Simulation summary

PET-MAD-S 1.6 (machine-learned potential) run on Ga4Al3P7 (space group R3m, no. 160) finished: bulk modulus K = 79 GPa
r2SCAN run on Sc2Y2AlN5 (space group C2/m) finished: mean distance d_avg of the 6 nearest atoms from the Y site = 2.370 Å
PBEsol run on Cu2FeSSe2 (space group P3m1, no. 156), +2% uniaxial strain along [11-20] finished: DOS within ~0.4 eV of E_F = 0.511 states/eV per atom, degree of spin polarisation around E_F = -13.33 %, largest local magnetic moment (spin contribution) = 2.576 Bohr magnetons, E_strain = 0.896 meV/atom, applied uniaxial stress (σ > 0 for tension) = 1.107 GPa
revPBE run on hexagonal ZnS finished: V/N = 20.6 Å³/atom [experiment: volume = 19.81 Å³/atom (diffraction)]
r²SCAN+rVV10 run on PbS (space group P63mc, no. 186) finished: V/N = 27.0 Å³/atom [experiment: PbS (Fm-3m): volume = 26.15 Å³/atom (diffraction)]
PET-OMat-S (machine-learned potential) run on Ge2Si3C5 (space group P3m1, no. 156), +3% biaxial strain in the (0001) plane, other dimensions held finished: E_strain = 30.42 meV/atom, half-trace of the in-plane stress tensor (compression negative) = 13.52 GPa
PBE+D3(BJ) run on InS (space group C2/m, no. 12) finished: volumetric mass density = 5.306 g/cc, average nearest-neighbor distance ⟨d_NN⟩ = 2.553 Å, lattice parameter along the a axis = 11.69 Å, b lattice parameter = 3.973 Å, length of lattice vector c = 4.238 Å, conventional unit cell angle β = 110.9 ° [experiment: InS (Pnnm): density = 5.18 g/cm³]
PBEsol run on Ni2GeSi (space group P21/m, no. 11), -1% biaxial strain in the (001) plane finished: longest Ni bond length in the first coordination shell = 2.802 Å, strain along the (001) plane normal = 1.053 %